Calculated properties

formula; space group; theory; volume per atom [A^3/atom]; expt.
SnSb2Te4; #12; r2SCAN+rVV10; 33; SnSb2Te4 (R-3m): volume = 31.94 Å³/atom (diffraction)
D03 CoFe3; #225; EAM (force field); 12; -